Calculated properties

compound  symmetry  experiment  functional  volume per atom [Å³/atom]
Co2AuSi4  R-3m  -  r2SCAN  13.8
Mn2VSe4  C2/m  -  r2SCAN  20.4
Au11NiBa  C2/m  -  r2SCAN  19.1
CdKP  P4/nmm  -  r2SCAN+rVV10  25.3
Cs2PdF6  Fm-3m  volume 20.25 Å³/atom (diffraction)  r2SCAN  20.3
Pd8Fe3  C2/m  -  r2SCAN  14.3
ScAg4In  F-43m  -  r2SCAN  19.2
NaK6RbO  P1  -  r2SCAN  56.1
Rh2NiYB  P4/mmm  -  r2SCAN  13.9
CuSc3N  Cmcm  -  r2SCAN  16.3
SrPdGa4  Pmma  -  r2SCAN  20.1
AgCu4Ca  F-43m  -  r2SCAN  15.0
CuRh4Ta3  Pmma  -  r2SCAN  14.9
PtY2SrO5  P4/mbm  -  r2SCAN  13.6
Ac2InS5H  Cmc2_1  -  r2SCAN  23.7
AlRu2La2  Immm  -  r2SCAN  21.9